Simulation summary

- MgAgF₅ in C2/c, #15: an independent-particle absorption spectrum (r2SCAN, shifted to HSE06's gap) birefringence value (Δn) at λ = 589 nm 0.538, index of refraction n for 589 nm light 2.04, theoretical blueshift of the optical absorption onset from the electronic band gap 0.15 eV
- K2Sn2Si2O7 in P-3m1: r2SCAN average volume per atom 15.7 Å^3/atom
- NbTl₃O₄ in P6₃, #173: HSE06 theoretical bandgap energy 3.60 eV
- Lu₂NH₂ in P-3m1, #164: anisotropic Eliashberg theory in PBEsol superconducting critical temperature T_c (anisotropic Migdal–Eliashberg) 0.0 K
- alpha-Cs₃Sb₂Cl₉ in P-3m1, #164: r2SCAN+rVV10 with independent particles and HSE06's gap high-frequency dielectric constant ε_∞ in the independent-particle approximation 3.98, Abbe number 8.6, difference in optical absorption threshold between polarizations 0.18 eV, theoretical maximum solar cell efficiency for a film 500 nm thick 4.0 %, linear absorption coefficient at a wavelength of 589 nm 0.00 per μm
- In₃TlI₄ in Pm, #6: HSE06 theoretical bandgap energy 1.78 eV
- Zn₂Rb₂AsP in P-6m2, #187: r2SCAN formation energy -0.56 eV per atom
- TcAgO₂F₄ in P-42₁m, #113: r2SCAN formation energy -1.74 eV per atom
- KLaPdO3 in C2/m: r2SCAN density 5.74 g/cm3, formation energy ΔE_cp relative to the most competing phases -15 meV atom⁻¹, energy of cohesion 5.08 eV per atom
- Cd₂O₂F₂ in P2₁/c, #14: HSE06 theoretical bandgap energy 2.87 eV
- TeBr₂Cl₂ in I-42m, #121: r2SCAN+rVV10 with independent particles and HSE06's gap high-frequency dielectric constant ε_∞ in the independent-particle approximation 4.86, Abbe number 10.7, difference in optical absorption threshold between polarizations 0.00 eV, linear absorption coefficient at a wavelength of 589 nm 0.00 per μm
- CaAg5P in I4/mmm: r2SCAN phonon contribution to the resistivity at T = 300 K along the best-conducting axis 18.00 μΩ cm, ρ_max/ρ_min over crystal directions 7.04, ρ_ph(77 K) from Ziman's formula with r2SCAN 4.46 μΩ cm, r2SCAN phonon-limited TCR at 300 K 0.355 % per K, Drude relaxation time at 300 K (r2SCAN) 16.2 fs, ħω_p (r²SCAN) 3.47 eV
- LiH₃F₄ in R3, #146: r2SCAN average volume per atom 14.3 Å^3/atom
- Li₃N₃Br₂ in C2/m, #12: r2SCAN average volume per atom 17.9 Å^3/atom
- AuNaS₂ in C2/m, #12: r2SCAN average volume per atom 22.8 Å^3/atom
- wurtz-stannite CdLi₂GeO₄: PBE, averaged at 300 K mean hole effective mass m_h* 3.26 mₑ
- ScSCl in Pmmn, #59: rev-vdW-DF2 density 2.71 g/cm3, formation energy ΔE_cp relative to the most competing phases 0 meV atom⁻¹
- ZnMo₂Ti₄Ge in P4/mmm, #123: r2SCAN density 7.02 g/cm3, formation energy ΔE_cp relative to the most competing phases 75 meV atom⁻¹, energy of cohesion 4.72 eV per atom, density of states at the Fermi energy 0.52 per eV per atom
- Au₄SrCs in P6/mmm, #191: r2SCAN formation energy -0.56 eV per atom
- PbGe₂Br₃Cl₃ in P3, #143: r2SCAN high-frequency dielectric constant 4.71
- Sr4As2O in I4/mmm: r2SCAN+rVV10 density 4.52 g/cm3, formation energy ΔE_cp relative to the most competing phases -44 meV atom⁻¹, energy of cohesion 4.27 eV per atom
- MgPdIn in Pnma: r2SCAN density 7.32 g/cm3, formation energy ΔE_cp relative to the most competing phases 11 meV atom⁻¹, energy of cohesion 3.27 eV per atom, density of states at the Fermi energy 0.32 per eV per atom
- ZrS₂C₂N₂Cl₂ in P-1, #2: r2SCAN+D4 density 2.34 g/cm3, formation energy ΔE_cp relative to the most competing phases 224 meV atom⁻¹
- ZrMgO₃ in R3c, #161, temperature: 300: Boltzmann equation in PET-OMAD (on a structure that the potential relaxed and DFT didn't) mean lattice thermal conductivity κ_L at 300 K (BTE, machine learning potential) 9.90 W/(m K), largest principal value of the lattice thermal conductivity tensor at 300 K (machine learning interatomic potential, phonon BTE) 11.00 W/(m K), smallest eigenvalue of κ_lat (ML potential, phonon BTE, T = 300 K) 9.30 W/(m K), κ_L anisotropy (max/min) at 300 K from the phonon BTE with an ML potential 1.18, MLIP-BTE average κ_lat at 300 K with no isotope scattering 10.00 W/(m K), average phonon linewidth-to-frequency ratio at 300 K from the Boltzmann transport equation with a machine-learned interatomic potential 1.6 %
- NiBaF₆ in R-3, #148, temperature: 300: Boltzmann equation in PET-OMat, on a structure that the potential relaxed and DFT didn't mean lattice thermal conductivity κ_L at 300 K (BTE, machine learning potential) 1.82 W/(m K), largest principal value of the lattice thermal conductivity tensor at 300 K (machine learning interatomic potential, phonon BTE) 2.65 W/(m K), smallest eigenvalue of κ_lat (ML potential, phonon BTE, T = 300 K) 1.41 W/(m K), κ_L anisotropy (max/min) at 300 K from the phonon BTE with an ML potential 1.88, MLIP-BTE average κ_lat at 300 K with no isotope scattering 1.84 W/(m K), average phonon linewidth-to-frequency ratio at 300 K from the Boltzmann transport equation with a machine-learned interatomic potential 3.1 %
- HfPbSe₃ in Cmcm, #63: r2SCAN density 7.89 g/cm3, formation energy ΔE_cp relative to the most competing phases 49 meV atom⁻¹, energy of cohesion 4.51 eV per atom
- KHg3 in Pm-3m: r2SCAN density 8.92 g/cm3, formation energy ΔE_cp relative to the most competing phases 39 meV atom⁻¹, energy of cohesion 0.78 eV per atom, density of states at the Fermi energy 0.39 per eV per atom
- Hg₄Ca₃Po in R-3m, #166: r2SCAN root mean square Fermi velocity 5.77 10⁵ m/s, intermediate-to-minimum plasma frequency ratio 7.5
- TeO2 in P21/c: optB86b-vdW average volume per atom 15.3 Å^3/atom [measured: TeO2 (P41212): volume 14.66 Å³/atom (diffraction)]
- NiLaAsH in P4/nmm, #129: r2SCAN magnetic moment 0.00 Bohr magnetons per atom
- RhNiAs in P4/nmm, #129: r2SCAN formation energy -0.43 eV per atom
- jeppeite (Ti₆K₂O₁₃): r2SCAN+rVV10 density 3.61 g/cm3, energy of cohesion 6.50 eV per atom [measured: density 3.3 g/cm³ (single crystal, 298 K)]